DFT results

SrCaMg4Si2Sn2 [Amm2], on the lattice of SrCaMg4Ga2Sn2 by GGA-PBEsol (remark: without LO-TO splitting) -> highest Γ-point phonon frequency 299 cm-1
orthorhombic Ca4TeSeF4 [Cmmm, No. 65], (001) plane strained biaxially by +2% by GGA-PBEsol (remark: without LO-TO splitting) -> highest Γ-point phonon frequency 372 cm-1
Pd2InF8 [C2/m], -0.5% uniaxial strain along [010] by r²SCAN (remark: without LO-TO splitting) -> highest Γ-point phonon frequency 601 cm-1
rhombohedral cadmium oxide [R3m, No. 160] by LDA (remark: without LO-TO splitting) -> highest Γ-point phonon frequency 475 cm-1 [lab value: CdO (rocksalt, Fm-3m): highest zone-centre phonon = 262 cm⁻¹ (infrared measurements)]
hexagonal FeGa2Al6 [P-62m, No. 189] by GGA-PBEsol (remark: without LO-TO splitting) -> highest Γ-point phonon frequency 324 cm-1
tetragonal AgGaZn5 [P4/mmm, No. 123] by HSE06 (remark: without LO-TO splitting) -> highest Γ-point phonon frequency 183 cm-1
monoclinic indium monoselenide [C2/m, No. 12] by HSE06+D3(BJ) (remark: without LO-TO splitting) -> highest Γ-point phonon frequency 241 cm-1 [lab value: InSe (gamma (layered), R3m): highest zone-centre phonon = 227 cm⁻¹ (Raman)]
orthorhombic Re5Ga [Cmmm, No. 65], (100) plane strained biaxially by +3% by r²SCAN (remark: without LO-TO splitting) -> highest Γ-point phonon frequency 200 cm-1
tetragonal In2GaAsSb2 [P-4m2, No. 115], at 2 GPa by r²SCAN (remark: without LO-TO splitting) -> highest Γ-point phonon frequency 228 cm-1
rhombohedral Mg4RhPd2Au [R-3m, No. 166], uniaxial strain ε = +1% along [0001] by PET-MAD-S 1.6 (machine-learned potential) (remark: without LO-TO splitting) -> highest Γ-point phonon frequency 292 cm-1
monoclinic CaMnS2O8 [C2/m, No. 12] by r²SCAN (remark: without LO-TO splitting) -> highest Γ-point phonon frequency 1239 cm-1
Heusler LiPd2Si by AM05 (remark: without LO-TO splitting) -> highest Γ-point phonon frequency 451 cm-1
rhombohedral ScGeSbSe4 [R3m, No. 160] by rVV10 (remark: without LO-TO splitting) -> highest Γ-point phonon frequency 256 cm-1
BaGeAs2O8 [C2/m] by GGA-PBEsol (remark: without LO-TO splitting) -> highest Γ-point phonon frequency 897 cm-1
tetragonal HfRh2Cu [P4/mmm, No. 123] by PET-OMat-S (machine-learned potential) (remark: without LO-TO splitting) -> highest Γ-point phonon frequency 203 cm-1
Mn2Ge [P63/mmc] by PET-OMat-S (machine-learned potential) (remark: without LO-TO splitting) -> highest Γ-point phonon frequency 280 cm-1